DFT (PBEsol) predicts that dimanganese trioxide [R-3c, no. 167] (ferromagnetic) has a lattice parameter a of 4.743 Å, a c lattice constant of 13.50 Å, a density ρ of 5.980 g/cm3 and an average nearest-neighbour interatomic distance of 1.896 Å. When Mn2O3 (bixbyite, Tl2O3 type, Ia-3) is measured, the density is 5.032 g/cm³ (298 K, X-ray density). MACE-MPA-0 (machine-learned potential) gives La2O2Sb [I4/mmm, no. 139] a ΔEf of -2.8 eV/atom. DFT (PBE) predicts that ordered SrZr0.5Hf0.5O3 [Amm2, no. 38] (remark: doubtful: it includes the strain energy of another functional's geometry) has a ΔEf of -3.3 eV/atom. DFT (LDA) predicts that rhombohedral germanium monotelluride has a mean atomic volume of 26 Å³ per atom. When GeTe (Fm-3m) is measured, the volume is 27.27 Å³/atom (diffraction). B3LYP predicts that Ag2Cu2OS [Cmm2, no. 35] (ε = -3% along [100], all other strain components zero) has a calculated Eg^dir of 2.229 eV. DFT (PBE) gives PtAu [P4/mmm] (+1% biaxial strain in the (110) plane, other dimensions held) (remark: without LO-TO splitting) a top zone-centre optical mode of 149 cm^-1. SCAN gives CuO4Sn3 [P4mm, no. 99] (ε_biax = +1% in the (001) plane) an average DOS within approximately ±0.2 eV of the Fermi level of 0.203 states/eV per atom. MACE-MPA-0 (machine-learned potential) predicts that ordered Sn0.25Si0.75 [P-4m2, no. 115] (remark: without LO-TO splitting) has a top zone-centre optical mode of 397 cm^-1. DFT (PBE) gives cubic strontium titanium oxide [Pm-3m, no. 221] (+1.6% strain applied along the [111] axis) a calculated E_gap of 1.8 eV. Experimentally, unstrained SrTiO3 (cubic perovskite, Pm-3m) has a band gap of 3.2 eV. DFT (LDA) predicts that B4Cr3 [Immm, no. 71] has an average DOS within approximately ±0.2 eV of the Fermi level of 0.619 states/eV per atom. DFT (PBE) predicts that scandium tantalate [I41/a, no. 88] (strained +3.38% in shear between [110] and [001]) has a hole effective mass mh* harmonically averaged over directions of 1.810 m_e, an E_strained − E_unstrained of 0.038 meV per atom and a shearing stress (τ) of 0.011 GPa. DFT (PBE) gives Cd2MgS2Se [P3m1, no. 156] a Hill shear modulus of 17.07 GPa, a Young's modulus (Voigt–Reuss–Hill average) of 46.05 GPa, a single-crystal elastic constant C11 of 78.81 GPa, a single-crystal elastic constant C12 of 38.88 GPa and a single-crystal elastic constant C13 of 33.97 GPa. DFT (PBE) predicts that B1 titanium monocarbide (-2% strain applied along the [001] axis) has a softest optical mode frequency at q = 0 (negative if unstable) of 505.8 cm^-1. DFT (PBEsol) predicts that Ag2CuSn [P21/m, no. 11] has a shortest Ag–neighbor distance in the first coordination shell of 2.710 Å and a distance from silver to the furthest atom in its first coordination sphere of 3.196 Å. PET-OMAD-S+D3(BJ) (machine-learned potential) predicts that Ga5P2As2Sb [Cm] has a compression modulus of 71 GPa. DFT (LDA) predicts that Ag5Al3 [C2] has a mean atomic volume of 16 Å³ per atom. rSCAN predicts that an atomically thin sheet of tungsten telluride has a valence band maximum below the vacuum level of 4.9 eV. HSE06@PBE gives F4HgRb2 [I4/mmm, no. 139] (P = 2 GPa) a calculated E_gap of 3.6 eV. DFT (r2SCAN) gives BiGe2SbTe5 [P1, no. 1] a mean atomic volume of 33 Å³ per atom. HSEsol predicts that Ba4O12PbSnZr2 [I4/mmm, no. 139] (strained +3.38% in shear between [110] and [001]) has a calculated E_gap of 2.6 eV. DFT (PBEsol) gives K2TaSbO6 [Fm-3m] (remark: without LO-TO splitting) a top zone-centre optical mode of 868 cm^-1. PBE+U predicts that Gd5LiTe8 [I-4, no. 82] has a mean atomic volume of 30 Å³ per atom. rev-vdW-DF2 gives Ge2As2Te5 [P-3m1] (+1.2% biaxial strain in the (0001) plane) a mean atomic volume of 29 Å³ per atom. SevenNet-0 (machine-learned potential) gives AlInO3 [R3c, no. 161] (ε_biax = +2.25% in the (0001) plane) a mean atomic volume of 11 Å³ per atom.